First-principles data

With PBE0, we obtain for LaTaN2O in Fmmm (+0.75% biaxial strain in the (001) plane) a calculated band gap of 2.2 eV. As measured, unstrained LaTaN2O (alloy, C2/m) has a band gap of 1.9 eV (optical measurement). Calculations on the La-Zn compound La<sub>4</sub>Zn<sub>3</sub> in R-3 with HSE06 yield a calculated band gap of 0.0 eV. With PBEsol, we obtain for TaFeNi2 in I4/mmm a calculated band gap of 0.0 eV. With HSE06, we obtain for CdNa<sub>2</sub>S<sub>3</sub>SeSi in Cm a calculated band gap of 3.2 eV. With HSE06+D3(BJ), we obtain for Se<sub>2</sub>Te<sub>4</sub>Zr<sub>3</sub> in P-3m1 a calculated band gap of 0.0 eV. With optB86b-vdW, we obtain for the Mo-Al compound MoAl<sub>8</sub> in I4/mmm a calculated band gap of 0.0 eV. Calculations on LaZrAgN (lanthanum zirconium silver nitride) in Cmcm (under biaxial strain of -1% in the (100) plane) with vdW-DF-C09 yield a calculated band gap of 0.0 eV. Calculations on BiO<sub>4</sub>Sb in Cmc2<sub>1</sub> with HSE06 yield a calculated band gap of 3.7 eV. Calculations on TiNiCl<sub>6</sub> (titanium nickel chloride) in P-31m with PBEsol+DMFT yield a calculated band gap of 1.8 eV. With HISS, we obtain for Sc<sub>4</sub>W<sub>3</sub>S (scandium tungsten sulfide) in Cmmm a calculated band gap of 0.0 eV. Calculations on RhBiSe (rhodium bismuth selenide) in P2<sub>1</sub>3 (under biaxial strain of +2% in the (111) plane) with HSE06 yield a calculated band gap of 0.5 eV. With LDA, we obtain for CuGaO2 in Pna21 (remark: doubtful: the result may owe much to the strain of another method's geometry) a calculated band gap of 0.0 eV. Measurements on it find a band gap of 1.47 eV (powder, diffuse reflectance absorption edge).